crystal & symmetry & case & theory & remark & result & measured \\
\hline
VHfS$_{4}$ & P2/m, No. 10 & 2D sheet, layer number N = 1 & PBEsol & - & DOS within ~0.2 eV of E$_{F}$ 0.457 states/eV per atom; spin polarization near the Fermi level 89.84 %; largest atomic spin magnetic moment 1.266 Bohr magnetons & - \\
(110)-oriented body-centered tetragonal elemental tin surface & I4/mmm, No. 139 & film thickness 10.0 Å & PET-MAD-S 1.6 (machine-learned potential) & - & E$_{surf}$ 0.33 J/m2 & Sn (I41/amd): mean surface energy 0.685 J/m² (in Sn vapour, wire stretching) \\
Bi$_{3}$TlK$_{2}$S$_{6}$ & C2/m, No. 12 & - & PBEsol & doubtful: it relaxed to a cell whose proportions differ from the given one's by over 8% & total (electronic + ionic) dielectric constant 47.7 & - \\
(010)-oriented cobalt tetraboride surface & Pnnm, No. 58 & film thickness 10.6 Å & PBE & - & DOS within ~0.2 eV of E$_{F}$ 0.395 states/eV per atom & - \\
orthorhombic dibismuth triselenide & Pnma, No. 62 & 2D sheet, 2-layer & LDA & - & ionization potential (IP) 5.53 eV & - \\
Si2CGe & Pmm2 & - & PBE & - & cell length a 3.469 Å; b 3.574 Å; c lattice constant 5.108 Å & - \\
3R-MoSSe & R3m, No. 160 & - & LDA (VWN) & - & theoretical direct band gap 1.672 eV & - \\
orthorhombic germanium(II) sulfide & - & 2D sheet, layer number N = 1 & PBE0@PBE & - & theoretical direct band gap 3.146 eV & bulk GeS (Pnma): smallest direct gap 1.6 eV (single crystal, room-temperature absorption) \\
W2Si3Ge & Amm2 & (010) surface, 9.2 Å film & PBE & - & E$_{surf}$ 2.05 J/m2 & - \\
AgSc & - & (110) thin film, thickness ≈ 10 Å & PBEsol & - & theoretical E$_{g}$ 0.00 eV & - \\
GeSi$_{2}$N$_{4}$ & P2$_{1}$/m, No. 11 & - & HSE03 & - & theoretical direct band gap 5.230 eV & - \\
ScLiS$_{2}$ & P$\bar{6}$m2, No. 187 & - & PBEsol & - & cell length a 4.347 Å; c lattice constant 4.994 Å; mass density 2.357 g/cc; mean nearest-neighbour (NN) spacing 2.497 Å; separation of the closest pair of atoms 2.497 Å & - \\
Ta2GaAl & Pmmm & (110) surface, 11.6 Å film & PBEsol & - & DOS within ~0.2 eV of E$_{F}$ 0.530 states/eV per atom & - \\
GaInO3 & R-3 & (0001) surface, 4.7 Å film & PBEsol & - & theoretical E$_{g}$ 1.36 eV & bulk GaInO3 (β-Ga2O3 type, C2/m): band gap 3.3 eV (approximate) \\
TiCo & - & (110) thin film, approx. thickness 8 Å, Al instead of the outermost Ti & PBE & - & net spin moment 0.22 μ_B/atom & - \\
rhombohedral diindium trioxide & - & - & LDA & - & theoretical E$_{g}$ 1.27 eV & optical gap 3.7 eV (corundum (α)) \\
Mg3ZnO4 & R-3m & (11-20) surface, 6.0 Å film & PBEsol & - & E$_{surf}$ 2.05 J/m2 & - \\
ordered Mg$_{0.4}$Zn$_{0.6}$O & R3m, No. 160 & $\mathrm{Mg_{i}}^{0}$, supercell size: 30 atoms, reference: pure elements & PBE+D3 & doubtful: it includes the strain energy of another functional's geometry & formation energy 0.49 eV & - \\
alpha-chromium sesquioxide & - & $\mathrm{V_{Cr}}^{0}$, oxygen-rich, 40 atoms/cell & r2SCAN & doubtful: it includes the strain energy of another functional's geometry & formation energy -0.09 eV & - \\
Te$_{2}$Se & C2, No. 5 & - & PBE+D3(BJ) & doubtful: the gap is so narrow that the bands may be crossed or inverted & theoretical E$_{g}$ 0.09 eV & - \\
(10$\bar{1}$0)-oriented wurtzite aluminum monophosphide surface & - & film thickness 6.7 Å & AM05 & doubtful: it includes the strain energy of another functional's geometry & E$_{surf}$ 0.84 J/m2 & - \\
dipalladium silicide & Pnma, No. 62 & $\mathrm{Cd_{Pd}}$ (4-fold site), 1 in every 16 substituted & PBEsol & - & DOS within ~0.4 eV of E$_{F}$ 0.231 states/eV per atom & - \\
Pd$_{3}$TaTi$_{2}$Si$_{2}$Ge & Pm, No. 6 & - & LAK & doubtful: it includes the strain energy of another functional's geometry & E$_{f}$ -0.57 eV per atom & - \\
A15 AuTi$_{3}$ & - & - & WC & - & DOS within ~0.4 eV of E$_{F}$ 1.136 states/eV per atom & - \\
(100)-oriented ReMo$_{2}$ surface & Fmmm, No. 69 & film thickness 7.8 Å & r2SCAN & - & WF 4.03 eV & - \\
ordered MgS$_{0.5}$Se$_{0.5}$ & R3m, No. 160 & $\mathrm{Cd_{Mg}}$ (next to 3 S and 1 Se), 1 in every 14 substituted & HSE06 & - & theoretical widest band gap in the vicinity of the Fermi level 3.591 eV; theoretical energy gap between occupied and unoccupied states 3.591 eV & - \\
RbW2O6 & Fm-3m & neutral Rb vacancy, 36-atom cell & PBEsol & doubtful & DOS within ~0.4 eV of E$_{F}$ 0.131 states/eV per atom & - \\
barium silicide & - & (11$\bar{2}$0) thin film, approx. thickness 10 Å, Sc instead of the outermost Ba & LDA & - & DOS within ~0.2 eV of E$_{F}$ 0.509 states/eV per atom & - \\
mixed-valence perovskite AuCsCl$_{3}$ & - & $\mathrm{O_{i}}^{0}$, supercell size: 30 atoms, reference: pure elements & PBE & doubtful: it includes the strain energy of another functional's geometry & formation energy 1.27 eV & - \\
Nb2S3Te & Pmn21 & sheet, 3 layers & r2SCAN & - & DOS within ~0.2 eV of E$_{F}$ 0.692 states/eV per atom & - \\
BaFe2S4 & I4/m & (100) surface, 3.6 Å film & r2SCAN & doubtful & WF 4.41 eV & - \\
(100)-oriented AlFeF$_{5}$ surface & Immm, No. 71 & film thickness 3.6 Å & PBEsol & - & largest atomic spin magnetic moment 3.233 Bohr magnetons & - \\